First-principles data

Task: estimate the DFT-r2SCAN result for a Fe atom occupying a Co lattice site in CoAgCu2 (space group P3m1) (doped with 11.1% iron).
Answer: a-axis length 2.634 angstrom, lattice constant c 8.674 angstrom, mean distance between the dopant and its 12 nearest neighbours 2.670 angstrom and ΔV/V (per-atom volumes) 0.240 %

Q: What does DFT-PBE give for ZrCrRu2 (space group P4/mmm)?
A: The a-axis length is 3.167 angstrom, the lattice constant c is 6.205 angstrom, the density ρ is 9.216 g/cm3, the mean nearest-neighbor separation is 2.689 angstrom and the minimum atomic pair distance r_min is 2.651 angstrom.

Task: estimate the DFT-PBEsol result for Te11Se (space group P1).
Answer: a-axis length 5.905 angstrom, unit cell dimension b 8.583 angstrom and lattice constant c 8.583 angstrom

Q: What does DFT-PBE give for Zn substituting for Ga in InGaS3 (space group R32) (1 in 6)?
A: The a-axis length is 6.438 angstrom, the lattice constant c is 17.40 angstrom, the mean distance between the dopant and its 6 nearest neighbours is 2.573 angstrom and the ΔV/V (per-atom volumes) is 0.219 %.

Task: estimate the r²SCAN+rVV10 result for W2Mo2Te5SSe2 (space group Cm).
Answer: a-axis length 28.27 angstrom, unit cell dimension b 3.432 angstrom and lattice constant c 5.936 angstrom

Q: What does DFT-r2SCAN give for Nb substituting for Ti in NaLaTi2O6 (space group I-42m) (25% Nb)?
A: The a-axis length is 5.475 angstrom, the lattice constant c is 7.881 angstrom, the mean distance between the dopant and its 6 nearest neighbours is 1.985 angstrom and the ΔV/V (per-atom volumes) is 2.471 %.

Task: estimate the DFT-PBEsol result for Hf substituting for Ti in Ti2PbC (space group P63/mmc) (1 in 16).
Answer: a-axis length 3.197 angstrom, lattice constant c 13.90 angstrom, mean distance between the dopant and its 3 nearest neighbours 2.216 angstrom and ΔV/V (per-atom volumes) 1.058 %

Q: What does DFT-PBE give for a Si atom occupying an Al lattice site in GaAl (space group R-3m) (site fraction 1/16)?
A: The a-axis length is 2.910 angstrom, the lattice constant c is 14.29 angstrom, the mean distance between the dopant and its 12 nearest neighbours is 2.904 angstrom and the ΔV/V (per-atom volumes) is -0.087 %.

Task: estimate the DFT-PBE result for a Se atom occupying a P lattice site in Ga3NPAs (space group P3m1) (site fraction 1/4).
Answer: a-axis length 3.782 angstrom, lattice constant c 9.282 angstrom, mean distance between the dopant and its 4 nearest neighbours 2.522 angstrom and ΔV/V (per-atom volumes) 2.685 %

Q: What does DFT-r2SCAN give for an Au atom occupying a Zn lattice site (next to 1 S and 3 Te) in Mg2Zn4S3Te3 (space group Cm) (site fraction 1/12)?
A: The a-axis length is 7.097 angstrom, the unit cell dimension b is 12.41 angstrom, the lattice constant c is 6.848 angstrom, the mean distance between the dopant and its 4 nearest neighbours is 2.711 angstrom and the ΔV/V (per-atom volumes) is -0.304 %.

Task: estimate the DFT-r2SCAN result for LaY3Se4 (space group Pm-3m).
Answer: a-axis length 5.856 angstrom

Task: estimate the DFT-PBEsol result for an As atom occupying a Ge lattice site (site 1 of 13) in Ge13Si3 (space group P3m1) (doped with 7.69% arsenic).
Answer: a-axis length 4.011 angstrom, lattice constant c 25.88 angstrom, mean distance between the dopant and its 4 nearest neighbours 2.450 angstrom and ΔV/V (per-atom volumes) 0.835 %

Q: What does DFT-r2SCAN give for a Ga atom occupying an Al lattice site (site 3 of 4) in Al2AsN (space group Cm) (site fraction 1/16)?
A: The a-axis length is 12.91 angstrom, the unit cell dimension b is 3.557 angstrom, the lattice constant c is 6.123 angstrom, the mean shortest interatomic distance from the doping site is 1.992 angstrom and the ΔV/V (per-atom volumes) is 0.097 %.

Q: What does PBE+D3(BJ) give for K4SrSe2F2 (space group P4/mmm)?
A: The a-axis length is 4.704 angstrom.

Task: estimate the DFT-PBEsol result for SrAs2O6 (space group P-31m).
Answer: a-axis length 4.921 angstrom, lattice constant c 5.429 angstrom, density ρ 4.862 g/cm3, mean nearest-neighbor separation 1.935 angstrom and minimum atomic pair distance r_min 1.863 angstrom
Experiment gives SrAs2O6 (P-31m) a = 4.85, c = 5.41 Å (PbSb2O6 type).

Q: What does DFT-PBEsol give for LiGa3 (space group Pm-3m)?
A: The a-axis length is 3.994 angstrom, the density ρ is 5.635 g/cm3, the mean nearest-neighbor separation is 2.824 angstrom and the minimum atomic pair distance r_min is 2.824 angstrom.

Q: What does DFT-PBEsol give for Ag5Pb2O6 (space group P-31m)?
A: The a-axis length is 5.914 angstrom and the lattice constant c is 6.427 angstrom.
In the lab, it shows a = 5.932, c = 6.41 Å (hexagonal layered, Kagome silver layers, powder, diffraction).

Task: estimate the rev-vdW-DF2 result for an In atom occupying a Pt lattice site (6-fold site) in ZrPt2Se3Te3 (space group Cm) (doped with 16.7% indium).
Answer: a-axis length 13.73 angstrom, unit cell dimension b 3.871 angstrom, lattice constant c 8.666 angstrom, mean distance between the dopant and its 6 nearest neighbours 2.867 angstrom and ΔV/V (per-atom volumes) 1.724 %

Q: What does DFT-PBEsol give for ZrTiN2 (space group P-6m2)?
A: The a-axis length is 3.048 angstrom, the lattice constant c is 5.255 angstrom, the density ρ is 6.562 g/cm3, the mean nearest-neighbor separation is 2.176 angstrom and the minimum atomic pair distance r_min is 2.156 angstrom.

Q: What does DFT-PBEsol give for a Co atom occupying a Na lattice site in rock-salt NaF (site fraction 1/16)?
A: The a-axis length is 4.615 angstrom, the mean distance between the dopant and its 6 nearest neighbours is 2.253 angstrom and the ΔV/V (per-atom volumes) is -1.098 %.

Task: estimate the DFT-PBEsol result for NaLiTaNbO6 (space group R3).
Answer: a-axis length 5.281 angstrom and lattice constant c 14.85 angstrom

Q: What does DFT-PBE give for GeSi3C3Sn (space group P3m1)?
A: The a-axis length is 3.382 angstrom, the lattice constant c is 11.53 angstrom, the density ρ is 4.530 g/cm3, the mean nearest-neighbor separation is 2.003 angstrom and the minimum atomic pair distance r_min is 1.858 angstrom.

Q: What does DFT-PBEsol give for CdHgSTe (space group P3m1)?
A: The a-axis length is 4.373 angstrom and the lattice constant c is 7.171 angstrom.

Task: estimate the DFT-r2SCAN result for alpha-WB.
Answer: a-axis length 3.133 angstrom, lattice constant c 16.90 angstrom, density ρ 15.59 g/cm3, mean nearest-neighbor separation 2.103 angstrom and minimum atomic pair distance r_min 1.887 angstrom
In experiments on it, a = 3.1, c = 17 Å (tetragonal) and the density is 16 g/cm³ (tetragonal, X-ray density).